DFT results

We ran non-SCC DFTB (tight binding) on w-boron nitride (No. 186) (+1.5% uniaxial strain along [0001]) and found that its energy relative to the unstrained structure is 2.899 meV/atom and its σ (uniaxial, tension positive) is 9.400 GPa.
When cubic perovskite cesium lead fluoride (-0.75% uniaxial strain along [001]) is calculated with PBEsol, the calculated electronic band gap is 2.5 eV.
We ran HSE06@PBE on ordered Ga$_{0.5}$Al$_{0.5}$P$_{0.75}$As$_{0.25}$ (No. 38) (+2.4% uniaxial strain along [010]) and found that its calculated electronic band gap is 2.0 eV.
Experiment gives MnAu (body-centred tetragonal, c/a < 1, P4/mmm) an ordered moment of 4.2 μB (for Mn). We ran PBEsol+SOC on CsCl-type MnAu and found that its DOS within ~0.4 eV of E$_{F}$ is 0.596 states/eV per atom and its largest single-site spin moment (m$_{max}$) is 3.883 Bohr magnetons.
When WMn3Zn4 (P4/mmm) is calculated with MACE-MPA-0 (machine-learned potential) (remark: without LO-TO splitting), the highest-frequency Γ mode without LO–TO splitting is 249 cm⁻¹.
In the lab, MoN (P63mc) at ambient pressure shows a volume of 10.01 Å³/atom (diffraction). When NiAs-type MoN (P63/mmc) (at 10 GPa) is calculated with optB88-vdW, the V/N is 10 Å^3/atom.
When CaZnO2 (R3m) (R3m order with 38% unlike pairs) is calculated with PBEsol, the highest Γ-point phonon frequency of the simulation cell is 572.2 cm⁻¹ and the total energy with respect to the R$\bar{3}$m configuration with 25% unlike-atom pairs is -6.028 meV/atom.
When In2GaAlO6 (R3) is calculated with HSE06@PBE, the calculated electronic band gap is 3.8 eV.
We ran SevenNet-l3i5 (machine-learned potential) on BaSrZr2O6 (Imm2) (-1.2% uniaxial strain along [001]) and found that its energy relative to the unstrained structure is 1.455 meV/atom and its σ (uniaxial, tension positive) is -2.596 GPa.
When BeIBr (No. 46) (-2.4% biaxial strain in the (001) plane) is calculated with PET-MAD-S 1.6+D3(BJ) (machine-learned potential), the V/N is 30 Å^3/atom.
In the lab, unstrained C (graphite, P63/mmc) shows a highest zone-centre phonon of 1588 cm⁻¹ (E1u infrared-active mode, infrared spectroscopy). We ran optB88-vdW on graphite (carbon) (No. 194) (+0.5% biaxial strain in the (0001) plane) (remark: without LO-TO splitting) and found that its highest-frequency Γ mode without LO–TO splitting is 1545 cm⁻¹.
When ordered PbHgS$_{1.5}$Se$_{0.5}$ (No. 156) is calculated with PBEsol, the ΔE$_{f}$ is -0.2 eV/atom.
We ran PBEsol on WRe (No. 65) (+2% biaxial strain in the (100) plane) and found that its first-shell W bond distance (max.) is 2.727 Å and its ε$_{zz}$ (z normal to the (100) plane) is -2.251 %.
When VTaO4 (Cmmm) (-0.5% biaxial strain in the (100) plane) is calculated with PBE, the lattice parameter a is 6.629 Å, the b-axis lattice constant is 6.708 Å, the lattice parameter c is 3.021 Å, the density is 7.316 g/cm^3, the average nearest-neighbour interatomic distance is 2.001 Å and the smallest first-neighbour distance of vanadium is 2.004 Å.
We ran MACE-MPA-0 (machine-learned potential) on ScBa2NbO6 (P4/mmm) (on the lattice of ScPb2NbO6) and found that its lowest q = 0 optical phonon frequency ν$_{opt}$ (minus sign if imaginary) is -121.1 cm⁻¹.
We ran PBE on Fe$_{3}$NiP (No. 221) and found that its net spin moment is 1.4 Bohr magnetons per atom.
When SrBiSbO$_{6}$ (No. 149) (at 5 GPa) is calculated with PBEsol (remark: without LO-TO splitting), the highest-frequency Γ mode without LO–TO splitting is 653 cm⁻¹.
When Ga$_{3}$As$_{2}$Sb (No. 6) (on the lattice of Al3As2Sb) is calculated with MACE-MPA-0+D3(BJ) (machine-learned potential), the incompressibility is 65 GPa.
When Si$_{2}$CGe (No. 115) (+2% biaxial strain in the (001) plane, other dimensions held) is calculated with PBE, the DOS within ~0.2 eV of E$_{F}$ is 0.157 states/eV per atom, the energy relative to the unstrained structure is 8.158 meV/atom and the average of the two in-plane principal stresses (tension taken as positive) is 4.183 GPa.
When AlB$_{3}$N$_{4}$ (No. 187) is calculated with PBE0, the calculated E$_{g}$^dir is 4.385 eV.
When Ba$_{2}$ZrSnO$_{6}$ (No. 225) (+1.5% uniaxial strain along [111]) is calculated with PBE, the energy relative to the unstrained structure is 2.153 meV/atom and the σ (uniaxial, tension positive) is 3.177 GPa.
In experiments on TiO2 (rutile, P42/mnm), the highest zone-centre phonon is 826 cm⁻¹ (B2g, highest Raman-active mode). We ran PBE on cubic titanium dioxide (No. 225) (remark: without LO-TO splitting) and found that its highest-frequency Γ mode without LO–TO splitting is 565 cm⁻¹.
We ran PBEsol on a two-dimensional (2D) nanosheet of VFeBr$_{6}$ (remark: not the ground state) and found that its net spin moment is 0.8 Bohr magnetons per atom.
In the lab, Ni (Fm-3m) shows a volume of 10.94 Å³/atom (293 K, diffraction). When nickel (No. 225) is calculated with PBE, the V/N is 11 Å^3/atom.